Computed values

## LaC2 (lanthanum dicarbide) (space group I4/mmm), at the lattice parameters of YC2
PET-OMAD-S (machine-learned potential) results
lowest zone-center optical phonon frequency (negative if imaginary): 282.5 cm-1

## cubic cesium cadmium chloride (space group Pm-3m), +3% biaxial strain parallel to (001)
DFT (PBEsol) results
lowest zone-center optical phonon frequency (negative if imaginary): 41.04 cm-1
⟨ε∞⟩: 3.535
orientationally averaged refractive index in the long-wavelength limit: 1.880
double refraction (ne − no): 0.004
measured: unstrained CsCdCl3 (P63/mmc): refractive index = 1.737 (at 589 nm, in the basal plane, grain immersion in white light)

## Sr2PdO3 (space group Immm), uniaxially strained by -1% along [001]
WC results
lowest zone-center optical phonon frequency (negative if imaginary): -119.3 cm-1

## GeHf2O6 (space group C222)
DFT (PBEsol) results
lowest zone-center optical phonon frequency (negative if imaginary): -29.19 cm-1

## γ-stannous fluoride
DFT (PBEsol) results
lowest zone-center optical phonon frequency (negative if imaginary): 38.70 cm-1
⟨ε∞⟩: 3.674
orientationally averaged refractive index in the long-wavelength limit: 1.917
double refraction (ne − no): 0.004

## ordered In0.5Ga0.5N (space group R3m)
PET-OMat-S (machine-learned potential) results
lowest zone-center optical phonon frequency (negative if imaginary): 106.9 cm-1

## ordered W0.5Mo0.5Se3 (space group P4mm)
DFT (PBEsol) results
lowest zone-center optical phonon frequency (negative if imaginary): -74.96 cm-1

## 2H-LiNbS2 (space group P63/mmc), -3.6% uniaxial strain along [11-20], other dimensions held
CHGNet 0.3.0 (machine-learned potential) results
lowest zone-center optical phonon frequency (negative if imaginary): 47.76 cm-1

## Ga2AlAs3 (space group P3m1), -1.5% biaxial strain parallel to (0001)
PET-OMAD-S+D3(BJ) (machine-learned potential) results
lowest zone-center optical phonon frequency (negative if imaginary): 48.29 cm-1

## InAlCO (space group P6_3mc)
DFT (r2SCAN) results
lowest zone-center optical phonon frequency (negative if imaginary): 80.28 cm-1

## ordered CsO3I0.5Br0.5 (space group Cm), (001) in-plane biaxial strain of -3%, no out-of-plane cell relaxation
DFT (PBEsol) results
lowest zone-center optical phonon frequency (negative if imaginary): 58.07 cm-1
⟨ε∞⟩: 3.621
orientationally averaged refractive index in the long-wavelength limit: 1.903

## wolframite-type gallium tantalate
MACE-MPA-0 (machine-learned potential) results
lowest zone-center optical phonon frequency (negative if imaginary): 106.8 cm-1

## ordered Hf0.5Zr0.5Mo2 (space group F-43m), pressurized to 10 GPa
MACE-MPA-0 (machine-learned potential) results
lowest zone-center optical phonon frequency (negative if imaginary): 120.0 cm-1

## NaMgAs (space group P4/nmm), pressurized to 2 GPa
DFT (PBEsol) results
lowest zone-center optical phonon frequency (negative if imaginary): 100.3 cm-1

## CaTi2GeO6 (space group Fm-3m)
DFT (PBEsol) results
lowest zone-center optical phonon frequency (negative if imaginary): -231.0 cm-1

## rock-salt ZnO (space group Fm-3m), +1.6% biaxial strain in the (001) plane, other dimensions held
DFT (PBEsol) results
lowest zone-center optical phonon frequency (negative if imaginary): 182.0 cm-1
⟨ε∞⟩: 5.580
orientationally averaged refractive index in the long-wavelength limit: 2.362
measured: unstrained ZnO (2H, P63mc): electronic permittivity = 3.72; unstrained ZnO (zincite, P63mc): refractive index = 2.013 (at 589 nm)

## tungstenite (tungsten disulfide) (space group P6_3/mmc), uniaxially strained by -0.75% along [11-20]
GFN1-xTB (tight binding) results
remark: doubtful: it relaxed to a cell whose proportions differ from the given one's by over 8%
lowest zone-center optical phonon frequency (negative if imaginary): 22.31 cm-1

## TaNb2C3 (space group P2/m)
PET-OMat-S (machine-learned potential) results
lowest zone-center optical phonon frequency (negative if imaginary): 91.93 cm-1

## ordered CoGe0.25Si0.75 (space group R3), pressurized to 1.5 GPa
GFN1-xTB (tight binding) results
lowest zone-center optical phonon frequency (negative if imaginary): 145.0 cm-1

## beta-tin nitride (space group P6_3/m)
DFT (LDA) results
lowest zone-center optical phonon frequency (negative if imaginary): 54.40 cm-1

## MgCu2-type SrPd2, at the lattice parameters of SrRh2
DFT (PBEsol) results
lowest zone-center optical phonon frequency (negative if imaginary): 84.80 cm-1

## MoTeBr (space group F-43m)
SevenNet-l3i5 (machine-learned potential) results
lowest zone-center optical phonon frequency (negative if imaginary): 11.55 cm-1

## Ti7Cu3Al4 (space group P4mm)
EAM (force field) results
lowest zone-center optical phonon frequency (negative if imaginary): 34.07 cm-1

## Ag2PbPAs (space group P4mm)
PET-OMAD-S (machine-learned potential) results
lowest zone-center optical phonon frequency (negative if imaginary): 41.31 cm-1